Relaxed structures from a DFT study of Ti on As's site in As2Te3 (C2/m)

They can include metastable forms and reference structures, such as a clean host or a free molecule. Learned potentials proposed many of the starting structures, and made any amorphous part.

A periodic cell (20 As and 30 Te atoms), relaxed in DD-RSH-CAM:
50
Lattice="-0.8559 0 9.9521 7.3066 -10.0542 0.0239 7.3066 10.0542 0.0239" pbc="T T T"
Te 5.388 -2.021 0.333
Te 5.382 2.028 0.336
Te 5.353 -6.056 0.408
Te 5.327 6.06 0.409
Te 12.633 0.008 0.486
As 10.098 -3.982 1.434
As 2.884 -2.039 1.383
As 10.09 0.012 1.445
As 2.897 2.02 1.43
As 10.132 3.998 1.438
Te 7.281 0.009 2.512
Te 7.343 -4.069 2.612
Te 7.349 4.071 2.588
Te 7.468 -8.072 2.731
Te 7.459 8.069 2.705
Te 3.57 -4.069 3.383
Te 3.661 -0.002 3.36
Te 3.578 4.07 3.384
Te 10.713 -1.982 3.457
Te 10.723 1.994 3.453
As 8.193 -1.995 4.082
As 8.198 2.011 4.076
As 8.396 -6.027 4.177
As 1.192 -0.013 4.199
As 8.383 6.026 4.156
As 5.313 -2.03 5.793
As 5.271 2.047 5.773
As 5.463 -6.073 5.885
As 5.426 6.08 5.879
As 12.817 -0.003 5.956
Te 10.221 -3.972 6.594
Te 2.829 -2.038 6.578
Te 10.291 0.007 6.573
Te 2.791 2.037 6.591
Te 10.253 3.982 6.586
Te 6.286 0.021 7.228
Te 6.346 -4.004 7.335
Te 6.313 4.011 7.314
Te 6.405 -8.044 7.471
Te 6.396 8.035 7.468
As 3.579 0.008 8.524
As 3.606 -4.082 8.556
As 10.89 -1.974 8.622
As 10.888 1.982 8.597
As 3.559 4.088 8.558
Te 8.36 -6.016 9.629
Te 8.347 -1.987 9.576
Te 1.083 -0.001 9.626
Te 8.355 2.002 9.565
Te 8.389 6.013 9.605

A periodic cell (19 As, 30 Te and 1 Ti atoms, net moment 1 μB), relaxed in HSE06:
50
Lattice="-0.8559 0 9.9521 7.3066 -10.0542 0.0239 7.3066 10.0542 0.0239" pbc="T T T"
Te 5.456 -1.996 0.249
Te 5.418 1.989 0.27
Te 5.384 -6.063 0.36
Te 5.391 6.075 0.371
Te 12.69 0.01 0.479
As 10.178 -3.917 1.421
As 2.979 -2.032 1.392
As 10.192 0.015 1.442
As 2.958 2.017 1.429
As 10.178 3.955 1.409
Te 7.366 0.003 2.565
Te 7.471 -4.076 2.698
Te 7.446 4.072 2.677
Te 7.622 -8.037 2.914
Te 7.635 8.035 2.881
Te 3.732 -4.092 3.406
Te 3.803 -0.004 3.418
Te 10.805 -1.97 3.467
Te 10.803 1.992 3.451
Te 3.776 4.088 3.485
As 8.296 -1.985 4.116
As 8.292 1.999 4.102
As 8.612 -6.022 4.336
As 1.363 -0.008 4.329
As 8.591 6.017 4.31
As 5.083 -2.098 5.537
As 5.001 2.095 5.553
As 5.27 -6.083 5.77
As 5.237 6.049 5.766
As 12.708 -0.004 5.866
Te 2.695 -2.019 6.619
Te 10.233 0.001 6.632
Te 2.624 2.021 6.646
Te 10.111 -3.95 6.703
Te 10.131 3.953 6.682
Te 5.985 -0.029 7.017
Te 6.221 -4.011 7.112
Te 6.199 3.984 7.11
Te 6.305 -8.034 7.334
Te 6.304 8.022 7.315
Ti 3.588 -0.008 8.433
As 3.616 -4.132 8.574
As 10.934 -1.963 8.593
As 10.923 1.951 8.611
As 3.615 4.131 8.636
Te 8.425 -2.003 9.633
Te 8.41 1.987 9.615
Te 8.426 -6.028 9.721
Te 8.43 6.038 9.673
Te 1.149 0.025 9.772

A periodic cell (19 As, 30 Te and 1 Ti atoms, net moment 1 μB), relaxed in DD-RSH-CAM:
50
Lattice="-0.8559 0 9.9521 7.3066 -10.0542 0.0239 7.3066 10.0542 0.0239" pbc="T T T"
Te 5.47 -1.994 0.267
Te 5.448 2 0.293
Te 5.395 -6.068 0.362
Te 5.398 6.082 0.373
Te 12.695 0.006 0.48
As 10.164 -3.937 1.417
As 2.965 -2.024 1.419
As 10.175 0.009 1.447
As 2.957 2.013 1.446
As 10.164 3.963 1.401
Te 7.359 0.007 2.57
Te 7.456 -4.087 2.687
Te 7.437 4.086 2.671
Te 7.616 -8.037 2.896
Te 7.627 8.031 2.877
Te 3.747 -4.086 3.408
Te 3.806 -0.004 3.418
Te 10.806 -1.98 3.475
Te 10.812 1.998 3.46
Te 3.782 4.08 3.464
As 8.285 -1.996 4.12
As 8.289 2.013 4.107
As 8.608 -6.029 4.337
As 1.348 -0.006 4.325
As 8.593 6.023 4.325
As 5.095 -2.106 5.549
As 5.028 2.096 5.57
As 5.282 -6.07 5.768
As 12.695 -0.005 5.848
As 5.253 6.04 5.765
Te 2.683 -2.022 6.613
Te 10.211 0.003 6.617
Te 2.624 2.017 6.645
Te 10.109 -3.962 6.685
Te 10.129 3.963 6.67
Te 6.023 -0.022 7.006
Te 6.235 -4.001 7.14
Te 6.216 3.979 7.14
Te 6.309 -8.037 7.326
Te 6.31 8.023 7.307
Ti 3.61 -0.004 8.443
As 3.618 -4.12 8.57
As 10.933 -1.959 8.592
As 10.925 1.953 8.605
As 3.619 4.122 8.625
Te 8.404 -1.999 9.628
Te 8.39 1.986 9.613
Te 8.407 -6.031 9.704
Te 8.412 6.04 9.661
Te 1.139 0.019 9.764

A periodic cell (19 As, 30 Te and 1 Ti atoms, atomic moments summing to 0.8 μB), relaxed in r2SCAN+rVV10 with forces of up to 0.17 eV/Å left:
50
Lattice="-0.8559 0 9.9521 7.3066 -10.0542 0.0239 7.3066 10.0542 0.0239" pbc="T T T"
Te 5.461 -1.974 0.239
Te 5.412 1.961 0.25
Te 5.408 -6.066 0.377
Te 5.415 6.08 0.387
Te 12.719 0.012 0.507
As 10.162 -3.919 1.416
As 2.957 -2.037 1.394
As 10.183 0.015 1.441
As 2.931 2.03 1.449
As 10.164 3.95 1.404
Te 7.35 0.004 2.573
Te 7.444 -4.069 2.701
Te 7.431 4.073 2.678
Te 7.592 -8.038 2.924
Te 7.62 8.033 2.897
Te 3.742 -4.089 3.398
Te 3.815 -0.005 3.415
Te 10.802 -1.975 3.483
Te 10.81 1.996 3.466
Te 3.79 4.087 3.478
As 8.28 2.004 4.132
As 8.275 -1.986 4.152
As 8.61 -6.031 4.36
As 1.357 -0.005 4.352
As 8.593 6.029 4.352
As 5.093 -2.109 5.487
As 5.004 2.096 5.532
As 5.249 6.039 5.748
As 5.284 -6.078 5.753
As 12.72 -0.004 5.853
Te 2.697 -1.985 6.639
Te 10.22 -0.002 6.614
Te 10.104 -3.949 6.694
Te 2.614 1.999 6.661
Te 10.125 3.95 6.673
Te 5.979 -0.039 7.022
Te 6.243 -4.009 7.11
Te 6.226 3.985 7.115
Te 6.332 -8.034 7.342
Te 6.332 8.021 7.32
Ti 3.601 -0.01 8.444
As 3.623 -4.136 8.569
As 10.953 -1.955 8.594
As 10.941 1.946 8.608
As 3.628 4.141 8.627
Te 8.405 -1.991 9.602
Te 8.388 1.977 9.581
Te 8.401 -6.028 9.698
Te 1.173 0.028 9.733
Te 8.398 6.026 9.655
